First-principles data

In the lab, TaPd3 (I4/mmm) shows a volume of 15.01 Å³/atom (diffraction). When D022 TaPd₃ is calculated with B3LYP, the volume per atom is 15.8 Å³ per atom.